## MgSn3O4 (space group P4mm), at 1.5 GPa
rev-vdW-DF2 results
mean atomic volume: 17 Å^3/atom

## LaAlTe$_3$ (space group P3m1)
r²SCAN+D3(BJ) results
theoretical electronic band gap: 0.8 eV

## FeNbAs$_2$Cl$_2$ (space group P$\bar{6}$m2), AFM stacking of FM (10$\bar{1}$0) layers
GGA-PBE results
magnetic moment: 0.0 μB per atom

## Ca2Y2CAs2 (space group P-6m2)
r²SCAN results
remark: doubtful: it includes the strain energy of another functional's geometry
E$_{form}$: -0.8 eV/atom

## ordered Ga$_{0.5}$Al$_{1.5}$O$_3$ (space group R3)
HSE06@PBE results
theoretical E$_g$ (direct): 7.025 eV
measured: Ga0.5Al1.5O3 (alloy, R-3c): band gap 7.88 eV (film, XPS energy-loss onset)

## PtS2, sheet, on the lattice of PtSe2
GGA-PBEsol results
ionisation energy: 6.2 eV

## α-CaF$_2$, +0.5% biaxial strain parallel to (111)
GW (G0W0@PBE) results
theoretical E$_g$ (direct): 11.22 eV
measured: unstrained CaF2 (fluorite, Fm-3m): smallest direct gap 11.7 eV (single crystal, Γ15-Γ1 interband transition, above exciton peak, reflection spectra)

## ordered InGa$_{0.5}$Al$_{0.5}$O$_3$ (space group R3)
GGA-PBEsol results
CBM effective mass: 0.23 m₀

## Al$_3$As$_2$Sb (space group Cm), (001) in-plane biaxial strain of +3%, no out-of-plane cell relaxation
HSE06@PBE results
theoretical E$_g$ (direct): 1.752 eV

## ordered Ga$_{0.5}$Al$_{0.5}$As (space group P$\bar{4}$m2), -1.5% biaxial strain parallel to (001)
GGA-PBEsol results
lattice constant a: 3.955 Å
lattice parameter c: 11.48 Å
crystallographic density D$_x$: 4.560 g/cm³
average nearest-neighbor distance: 2.442 Å
shortest bond length from Al to its first coordination sphere: 2.445 Å
longest Al–neighbour distance in the first coordination sphere: 2.447 Å

## BaZrSi$_2$O$_7$ (space group Imma)
GGA-PBE results
E$_{form}$: -2.6 eV/atom

## CrMoO6 (space group P4mm)
GGA-PBE results
crystallographic density D$_x$: 3.428 g/cm³
average nearest-neighbor distance: 1.717 Å
lattice constant a: 5.079 Å
average of the 5 shortest interatomic distances from the Cr site: 1.753 Å

## brannerite CdV$_2$O$_6$
GGA-PBEsol results
theoretical E$_g$ (direct): 2.187 eV

## CoNi$_2$Pd (space group P3m1), constrained to the CoNi$_2$Cu lattice
GGA-PBEsol results
DOS within ~0.2 eV of E$_F$: 1.275 states/eV per atom
mean magnitude of the group velocity on the Fermi surface: 2.781 10⁵ m/s
spin polarization P close to the Fermi level: -72.57 %
maximum local spin moment: 1.721 μB
directionally averaged bare plasma frequency: 6.556 eV
ħω_p,ab: 6.949 eV

## As, 2D form
rev-vdW-DF2 results
theoretical electronic band gap: 0.7 eV

## ordered Ga$_{0.5}$Al$_{0.5}$P$_{0.25}$Sb$_{0.75}$ (space group R3m)
LAK results
DOS within ~0.2 eV of E$_F$: 0.018 states/eV per atom